Computed values

PET-OMAD-S (machine-learned potential) predicts that SrN6 (P21/m) (under uniaxial strain of +1.5% in the [100] direction) has a volume of 14.1 Å³/atom. GGA-PBEsol gives Cd2ZnS2Se (P3m1) (P = 4.5 GPa) a volume of 22.3 Å³/atom. r²SCAN gives TaCu3 (Fm-3m) a volume of 13.0 Å³/atom. GGA-PBEsol predicts that Cs2TaBr4I2 (I4/mmm) has a volume of 36.1 Å³/atom. GGA-PBEsol gives KScRu2O6 (P4/mmm) (P = 12 GPa) a volume of 10.7 Å³/atom. r²SCAN gives SrMg5P4 (P-3m1) a volume of 21.2 Å³/atom. SevenNet-l3i5 (machine-learned potential) gives MnFe6Co (P4/mmm) a volume of 11.4 Å³/atom. WC gives Ba2PtIrSb2 (P-6m2) a volume of 28.7 Å³/atom. r²SCAN gives Pd9NiIn2 (P4/mmm) (remark: doubtful) a volume of 15.4 Å³/atom. HSE06 predicts that CaYLi2Sn2 (P-3m1) has a volume of 24.4 Å³/atom. PET-OMat-S (machine-learned potential) gives Pt7Ni5 (Pmm2) (+2% biaxial strain in the (010) plane) a volume of 14.1 Å³/atom. GGA-PBEsol predicts that TiFe4Al8 (I4/mmm) (P = 5 GPa) has a volume of 13.1 Å³/atom. r2SCAN+rVV10 predicts that Sb2CuTe4 (P3m1) has a volume of 30.1 Å³/atom. HSE06 predicts that RhSn2 (Cmce) ((010) in-plane biaxial strain of +1%) has a volume of 20.5 Å³/atom. Experiment gives unstrained RhSn2 (I4/mcm) a volume of 19.25 Å³/atom (diffraction). GGA-PBEsol predicts that orthorhombic copper germanide (under uniaxial strain of +2.4% in the [010] direction) has a volume of 12.3 Å³/atom. r2SCAN+rVV10 predicts that TiW2NiSi4 (Pm) (+1.2% uniaxial strain along [010]) has a volume of 13.6 Å³/atom.